| formula | space group | case | experiment | theory | remark | result |
|---|---|---|---|---|---|---|
| Ti₁₀Ga₃Sb₃ | Fmm2, #42 | - | - | r2SCAN | - | formation energy -0.59 eV per atom |
| NaSmGeO4 | Pnma | - | - | r2SCAN | - | bulk modulus 90 GPa |
| V₄Cr₅ | I4/mmm, #139 | - | - | r2SCAN | - | formation energy 0.06 eV per atom |
| In2AsP | P-4m2 | - | - | r2SCAN+rVV10 | - | elongation of the equilibrium shape 1; flatness of the equilibrium shape 1; share of the equilibrium shape on its main form of face 66 %; mean surface energy of the equilibrium shape 0.77 J/m²; formation energy of a 5 nm particle -0.183 eV per atom; sphericity of the equilibrium shape 0.91 |
| Zr₆RuBi₂ | P6̄2m, #189 | - | - | r2SCAN | - | density 8.71 g/cm³; energy above competing phases -5 meV/atom; cohesive energy 5.44 eV/atom; states at Fermi level 0.91 per eV per atom |
| Ir₃Zn | R3̄m, #166 | - | - | PBEsol | - | magnetic moment 0.00 μB per atom |
| SnGeS₃ | P2₁/c, #14 | - | band gap = 2.23 eV | DD-RSH-CAM with spin-orbit coupling | - | computed band gap 2.45 eV |
| α-BiB3O6 | C2 | - | - | DD-RSH-CAM with spin-orbit coupling | - | computed excess of the least direct gap over the band gap by DD-RSH-CAM 0.32 eV |
| PdCuGe₂₄Si₃₂P₆ | P1, #1 | - | - | r2SCAN | - | bulk modulus 86 GPa |
| Sc23MoSe24S24 | P1 | - | - | HSEsol | the magnetic order is undecided | largest atomic moment 1.90 μB; magnetisation 0.02 T |
| chalcopyrite ZnSnP₂ | - | - | - | the study of doping limits (r2SCAN+rVV10, against HSE06's band edges) | - | n-type doping limit below the conduction-band bottom 0.29 eV; p-type doping limit above the valence-band top -0.02 eV; lower doping limit -0.02 eV |
| HfTi3C2 | R-3m | - | - | r2SCAN | - | magnetic moment 0.00 μB per atom |
| SrIr₂B₂ | Fddd, #70 | - | - | r2SCAN | - | magnetic moment 0.00 μB per atom |
| Ba₂Ag₂Se₃ | R3̄m, #166 | - | - | an optimally tuned hybrid (PBE-based) | - | tuned share of exact exchange at short range 39.8 %; spread of the Wannier function that it's tuned on 2.93 Å² |
| Y4AlN3 | P63/mmc | - | - | r2SCAN+rVV10 | - | magnetic moment 0.00 μB per atom |
| ZnZr₈N₄ | I4/m, #87 | Nb at infinite dilution | - | r2SCAN | - | heat of solution of Nb on Zn's site 0.26 eV; heat of solution of Nb on Zn's site at saturation 0.26 eV; change of volume by one atom of Nb on Zn's site 2.7 Å³ |